rh-In<sub>2</sub>O<sub>3</sub> by PBE -> volume 13.2 A^3/atom; vs expt.: volume 12.61 Å³/atom (diffraction)
Al4P3As in Amm2, -1.2% uniaxial strain along [010] by PBEsol -> volume 20.9 A^3/atom
RuSi<sub>2</sub> in Fm-3m, No. 225 by vdW-DF-cx -> volume 15.3 A^3/atom
Si in I4/mmm by PET-OMat-S (machine-learned potential) -> volume 14.5 A^3/atom; vs expt.: Si (Fd-3m): volume 20.02 Å³/atom (298 K, diffraction)
TaWSn<sub>2</sub>S<sub>8</sub> in Pmm2, No. 25 by LDA -> volume 20.1 A^3/atom
Pt<sub>5</sub>CdAs in P4/mmm, No. 123 by MACE-MPA-0 (machine-learned potential) -> volume 16.7 A^3/atom
RhCo in R-3m, at 4 GPa by PET-OMat-S (machine-learned potential) -> volume 12.3 A^3/atom
GeSi<sub>4</sub>C<sub>5</sub> in Cm, No. 8, under uniaxial strain of +1.5% in the [010] direction by GFN1-xTB (tight binding) -> volume 11.6 A^3/atom
19H-SiC in P3m1 by MEAM (force field) -> volume 10.4 A^3/atom; vs expt.: volume 10.34 Å³/atom (diffraction)
SiGe in I-4m2 by PBE -> volume 17.3 A^3/atom
InGaN<sub>2</sub> in P-4m2, No. 115 by PBE+D3(BJ) -> volume 13.7 A^3/atom
wolframite-type ScNbO<sub>4</sub>, under biaxial strain of -1% in the (001) plane by PBEsol -> volume 11.4 A^3/atom
Ni3TeO6 in R3, spins ferromagnetic by PBEsol -> volume 10.2 A^3/atom; vs expt.: Ni3TeO6 (R3): volume 10.34 Å³/atom (diffraction)
Tl<sub>5</sub>InBi<sub>6</sub> in I4/mmm, No. 139 by PET-OMAD-S (machine-learned potential) -> volume 29.3 A^3/atom
Ag<sub>5</sub>In<sub>3</sub>Bi<sub>4</sub> in Pmm2, No. 25 by PBEsol -> volume 23.9 A^3/atom
hexagonal Pd2Ge in P-62m, -1.5% biaxial strain in the (0001) plane by PET-OMAD-S (machine-learned potential) -> volume 14.7 A^3/atom
Ge<sub>2</sub>AlTaO<sub>6</sub> in P4/mmm, No. 123 by PBE -> volume 11.8 A^3/atom
tetragonal MoO6Sr2Ti in P4/mmm by PBE+U -> volume 12.6 A^3/atom
SnSi<sub>3</sub>C<sub>4</sub> in P-43m, No. 215, under uniaxial strain of -2.4% in the [111] direction by PBE+D3 -> volume 11.5 A^3/atom
BaPbZrNbO<sub>6</sub> in P4mm, No. 99, at a pressure of 5 GPa by PBEsol -> volume 13.5 A^3/atom
NaAgSe in P4/nmm by MACE-MPA-0 (machine-learned potential) -> volume 22.3 A^3/atom
W<sub>2</sub>MoCo in Fm-3m, No. 225, under uniaxial strain of -0.8% in the [111] direction by SevenNet-0 (machine-learned potential) -> volume 14.8 A^3/atom
Mg3Zn2CdS3Se3 in P31m, -1.2% uniaxial strain along [0001] by PBEsol -> volume 23.3 A^3/atom
CdPbPCl in P3m1, No. 156 by rev-vdW-DF2 -> volume 25.4 A^3/atom